## MnVNP (Cc, No. 9), -0.8% biaxial strain parallel to (001)
PBEsol results
average volume per atom: 10.7 Å³ per atom

## Sc2In3GaN6 (P4mm, No. 99), ε = +2.4% along [001], all other strain components zero
PBE results
computed electronic band gap: 0.00 eV

## WS3 (Pm-3m), +2.4% biaxial strain in the (111) plane
PBEsol results
remark: doubtful
ΔE vs. the undeformed cell: 9.396 meV/atom

## tetragonal PbTiO3 (P4mm, No. 99)
PBEsol results
computed electronic band gap: 1.72 eV

## Ru3MnO8 (C2/m, No. 12)
PBE results
average volume per atom: 10.3 Å³ per atom

## Co2NiSi6 (P-3m1, No. 164)
PBEsol results
mean density of states in a window of roughly ±0.2 eV centred on EF: 0.220 states/eV per atom

## GePb2C2Sn (P3m1, No. 156), with the lattice vectors of GeTa2C2Sn
SCAN results
mean density of states in a window of roughly ±0.2 eV centred on EF: 0.383 states/eV per atom

## ordered In0.5Sc0.5N (P3m1, No. 156)
PBEsol results
remark: without LO-TO splitting
maximum zone-center phonon frequency (no LO-TO splitting): 561 cm^-1

## orthorhombic Fe3B (Pnma, No. 62)
r²SCAN results
crystal density: 7.442 g/cm^3
⟨dNN⟩: 2.102 Å
unit cell dimension a: 5.492 Å
b-axis length: 6.701 Å
unit cell dimension c: 4.326 Å
Fe-site bond length averaged over the 2 nearest neighbours: 2.119 Å
experiment: a = 5.43, b = 6.66, c = 4.45 Å (polycrystal, X-ray and electron diffraction, on the paper's own axes); Fe3B (tetragonal, I-4): density = 7.3 g/cm³

## CuPb4Se4S4 (R3m)
RPBE results
formation energy: -0.07 eV/atom

## IrCu6Al (R-3m, No. 166), -3% biaxial strain parallel to (0001)
MACE-MPA-0 (machine-learned potential) results
ΔE vs. the undeformed cell: 22.70 meV/atom
average in-plane stress (σxx + σyy)/2 (tensile > 0): -9.906 GPa

## Zr5SiN8 (F-43m)
PBEsol results
bulk elastic modulus: 223 GPa

## MgSn2CdS4 (Cmmm), at 8 GPa
PET-OMAD-S (machine-learned potential) results
average volume per atom: 19.2 Å³ per atom

## ScInAlGaO6 (R3)
vdW-DF results
computed electronic band gap: 3.31 eV

## TaS2, 2D sheet
BLYP results
mean density of states in a window of roughly ±0.2 eV centred on EF: 0.614 states/eV per atom

## Co2GaAl (P4/mmm), +1.6% biaxial strain in the (100) plane
PBEsol results
mean density of states in a window of roughly ±0.2 eV centred on EF: 0.540 states/eV per atom
average Fermi velocity: 2.583 10⁵ m/s
ΔE vs. the undeformed cell: 4.998 meV/atom
average in-plane stress (σxx + σyy)/2 (tensile > 0): 4.257 GPa